Task: estimate the TM result for B2 TaW.
Answer: reflectivity at 589 nm 48.06 %, optical constant n at 589 nm 2.837, optical constant k at λ = 589 nm 2.670, optical constant n at 193 nm 1.226 and optical constant k at λ = 193 nm 3.555

Q: What does GGA-PBEsol give for Y4CdPdAg2 (space group P4/nmm, tetragonal) (superlattice with 2/2 periodicity)?
A: The mean density of states in a window of roughly ±0.4 eV centred on EF is 0.750 states/eV per atom.

Task: estimate the HSE result for RbTlK2Cd2O4 (space group P4mm, tetragonal) (superlattice with 1/1 periodicity).
Answer: computed E_gap 1.55 eV

Q: What does r²SCAN give for Co4ZrTiSi4 (space group Pmmn, orthorhombic) (superlattice with 2/2 periodicity)?
A: The E_f is -0.67 eV per atom.

Q: What does rSCAN give for ZrTiNi4 (space group Cmmm, orthorhombic)?
A: The mean density of states in a window of roughly ±0.4 eV centred on EF is 0.855 states/eV per atom.

Task: estimate the r²SCAN result for silver gallium sulfide (space group P3m1, trigonal).
Answer: hole eff. mass (directional harmonic avg.) 0.562 m0

Task: estimate the GGA-PBEsol result for MgTaAu2 (space group P4/mmm).
Answer: c33 166.9 GPa, c44 89.04 GPa, highest Γ-point phonon frequency of the simulation cell 248.1 cm^-1, ν (Hill average) 0.332, polycrystalline longitudinal sound velocity 3.789 km s⁻¹ and transverse wave speed cT in a polycrystalline solid 1.900 km s⁻¹

Task: estimate the GGA-PBEsol result for Y6HfTiO2 (space group P4/mmm, tetragonal) (superlattice with 1/1 periodicity).
Answer: cell volume per atom 21.2 Å3/atom

Task: estimate the CHGNet 0.3.0 (machine-learned potential) result for anatase-type zirconia (space group I4_1/amd, tetragonal).
Answer: cell volume per atom 14.9 Å3/atom
Experiment gives ZrO2 (P21/c) a volume of 11.73 Å³/atom (298 K, diffraction).

Task: estimate the mBEEF result for VPt2Ga (space group P6_3/mmc, hexagonal) (remark: doubtful: it includes the strain energy of another functional's geometry).
Answer: E_f -0.60 eV per atom

Task: estimate the DFT-LDA result for CrFePt2 (space group Pmm2, orthorhombic) (remark: not the ground state).
Answer: magnetization M 1.65 μB per atom

Task: estimate the r²SCAN result for Nb4Co6SiGe (space group P-3m1, trigonal) (superlattice with 1/1 periodicity).
Answer: mean density of states in a window of roughly ±0.4 eV centred on EF 1.063 states/eV per atom

Q: What does MACE-MPA-0+D3(BJ) (machine-learned potential) give for wurtzite indium arsenide (space group P6_3mc, hexagonal)?
A: The isotropic shear modulus μ (Hill approximation) is 22.02 GPa, the E_VRH is 58.61 GPa, the c11 is 87.58 GPa, the c12 is 50.25 GPa, the c13 is 32.83 GPa and the c33 is 112.1 GPa.
In the lab, InAs (F-43m) shows a shear modulus of 29.5 GPa (isotropic average of measured elastic constants) and a Young's modulus of 74 GPa.

Q: What does r²SCAN give for Cu3AsSe2S2 (space group P-42m, tetragonal) (superlattice with 2/2 periodicity)?
A: The mean density of states in a window of roughly ±0.4 eV centred on EF is 0.389 states/eV per atom.

Q: What does r²SCAN give for Y2MoO2 (space group I4/mmm, tetragonal)?
A: The elastic-constant Debye temperature TD is 343.1 K.

Q: What does mTASK give for a freestanding sheet of MnSeTe (bilayer, parallel stacking, Se over Se)?
A: The magnetization M is 1.03 μB per atom.